Computed values

GaB3Sb2As2 (space group Cm, #8), -1% uniaxial strain along [010]; DFT-PBEsol (remark: without LO-TO splitting); top optical phonon: 629 cm-1
B1 indium(III) arsenide; DFT-HSE06; volume: 22.9 Å³/atom; vs measured: InAs (F-43m): volume = 27.79 Å³/atom (diffraction)
CaLi2InS4 (space group I-42m, #121); HSEsol; density of states within about 0.2 eV of the Fermi level: 0.573 states/eV per atom
HfZr3SeTe7 (space group Pm, #6); DFT (LDA) (remark: doubtful: it includes the strain energy of another functional's geometry); energy of formation: -0.91 eV/atom